According to PBEsol, diarsenic trioxide (No. 159) (pressurized to 5 GPa) (remark: without LO-TO splitting) has a highest phonon wavenumber at q = 0 (without LO–TO splitting) of 712 cm⁻¹. As measured, As2O3 (P21/c) at ambient pressure has a highest zone-centre phonon of 814 cm⁻¹ (Raman).

At the r2SCAN level, Ga2SbSe (No. 123) (remark: without LO-TO splitting) shows a highest phonon wavenumber at q = 0 (without LO–TO splitting) of 191 cm⁻¹.

At the AM05 level, pyrite-type silicon dioxide (pressurized to 6 GPa) (remark: without LO-TO splitting) shows a highest phonon wavenumber at q = 0 (without LO–TO splitting) of 825 cm⁻¹. As measured, SiO2 (rutile (stishovite), P42/mnm) at ambient pressure has a highest zone-centre phonon of 967 cm⁻¹ (Raman scattering).

At the r2SCAN level, Ba3Sc2Cu2O5S2 (I4/mmm) (-2.25% uniaxial strain along [001]) (remark: without LO-TO splitting) shows a highest phonon wavenumber at q = 0 (without LO–TO splitting) of 731 cm⁻¹.